First-principles data

Compound; Symmetry; System; Functional; Remark; Calculated energy gap [eV]; experimental value
NbCl5; I4/m; -; DFT (r2SCAN); -; 1.96; NbCl5 (C2/m): band gap 2.7 eV
GeSiN2O; Cc; Cc order with 71% unlike pairs; HSE06+D3(BJ); -; 5.49; -
zinc chloride (ZnCl2); #166; -; DFT (LDA); -; 3.64; -
LaLuO3; P3m1; -; DFT (LDA); -; 3.97; LaLuO3 (Pnma): optical gap 5.6 eV (at an unstated temperature, on a single crystal)
ordered W0.5Mo0.5O3; #4; +3% strain along the [010] axis, no transverse cell relaxation; DFT (r2SCAN); -; 1.62; -
Janus SSeSn; #156; -; HSEsol; -; 1.39; SSeSn (alloy, P-3m1): band gap 1.59 eV (nanostructure, diffuse reflectance)
SnGeSeTe; R3m; -; HSE06@PBE; -; 0.74; -
Li2NbO6Ta; #146; at 8 GPa; PBEsol0; -; 5.92; -
AlGeInLa2Si; #44; uniaxial [100] strain of -0.75%; DFT (PBEsol); -; 0.00; -
O6PbSnTi2; #123; at 4.5 GPa; hybrid DFT (HSE06); -; 2.21; -
C2PbSi; #122; in the unit cell of SnSiC2; HSE06@PBE; -; 2.35; -
MoS4Zr; -; 2D slab; DFT (LDA); -; 0.00; -
HfSSe; #156; biaxially strained by +1% in the (0001) plane; HSE06@PBE; -; 1.52; -
GeSc4Te7; #164; biaxially strained by -1.6% in the (0001) plane; vdW-DF-cx; -; 0.32; -
Bi2GeSb2Te7; #156; +1.5% [1-100]/[0001] shear strain; HSE06@PBE; doubtful: the step to a band edge, which was taken from another method's bands, may not hold here; 0.46; -
AlInO6Zn3; #160; -; DFT (LDA); -; 1.42; -
Y2Sc2GaN5; R3m; -; PW91; -; 0.38; -
alpha-alumina; -; at 10 GPa; DFT (PBE); -; 6.60; Al2O3 (hR10, R-3c) at ambient pressure: band gap 8.7 eV (ceramic, >99% purity)
ordered GaSe0.5S0.5; -; 2D slab; hybrid DFT (HSE06); -; 3.20; -
Cl3CsIRb3; #221; -; HSE06@PBE; -; 5.38; -
low quartz (silica); -; -; HSE06@PBE; -; 7.67; band gap 8.9 eV (hexagonal, direct)
ordered Mg0.5Zn0.5O; #123; biaxially strained by -1.5% in the (100) plane; revPBE+D3(BJ); -; 1.68; Mg0.5Zn0.5O (alloy): band gap 4.5 eV (film)
Au2In3; #12; in the unit cell of Cu2In3; PBEsol+D3(BJ); -; 0.00; -
As3CsZn4; #123; in the unit cell of RbZn4As3; DFT (PBEsol); -; 0.00; -